CdHgSSe (P3m1), neutral Se vacancy (site 2 of 3), 36-atom cell, from the pure elements / r2SCAN+D4 / formation energy: 1.7 eV
HfAuN, (010)-oriented slab, ~10 Å thick, indexed on the ordered crystal's axes, outermost Au replaced by Cu / TM (remark: doubtful) / density of states within about 0.2 eV of the Fermi level: 0.331 states/eV per atom
Ca2Pd2TeSeO12 (C2, no. 5) / SevenNet-l3i5 (machine-learned potential) / volume: 13 Å³ per atom
Mo3Ga4 (Immm, no. 71) / r2SCAN / density: 8.974 g/cm³ / mean distance to the nearest neighbour: 2.560 Å / lattice constant a: 2.701 Å / lattice constant b: 4.440 Å / lattice constant c: 17.49 Å / mean distance from Ga to its 2 nearest neighbours: 2.538 Å
VFe8 (I4/mmm) / PBEsol (remark: doubtful) / density of states within about 0.4 eV of the Fermi level: 0.737 states/eV per atom / spin polarisation near the Fermi level: 15.34 % / largest spin moment on one atom: 2.177 μB
Ta4CoSi (P4/mcc, no. 124) / HSE06 / computed band gap: 0.0 eV
PdAuIn(11-20) slab (R-3m, no. 166), t_film = 6.6 Å / HSE06 / work function: 4.4 eV
SrMgH4 (Cmc21, no. 36), K dopant on a Sr site, 8.33% K doping / HSE06 / computed widest gap near the Fermi level: 3.588 eV / computed gap between filled and empty levels: 0.000 eV
Ag3Zn4Al2 (C2/m, no. 12), Cu dopant on an Ag site (next to 2 Ag, 4 Al and 6 Zn), substitution level 1/12 / r2SCAN / substitution energy: -0.1 eV
VS (P-6m2) / PBEsol / density of states within about 0.4 eV of the Fermi level: 0.679 states/eV per atom
Mg2Pd(100) slab (I4/mcm, no. 140), t_film = 6.3 Å / HSE06 / computed band gap: 0.0 eV
B6P2AsSb3 (P3m1) / r2SCAN+rVV10 / computed widest gap near the Fermi level: 0.457 eV / computed gap between filled and empty levels: 0.457 eV
MgZnIn (P-6m2) / PET-OMat-S (machine-learned potential) / volume: 21 Å³ per atom
PbZnTe2, nanosheet / HISS (remark: doubtful) / ionization potential: 6.0 eV
YVO4 (I41/amd, no. 141) / PBE0-1/3 / computed widest gap near the Fermi level: 5.990 eV / computed gap between filled and empty levels: 5.990 eV [lab value: band gap = 3.8 eV (zircon, single crystal, optical absorption and reflectance)]
CBiO3 (R-3m, no. 166), nanosheet, 2-layer / r2SCAN+D3(BJ) / electron affinity: 3.0 eV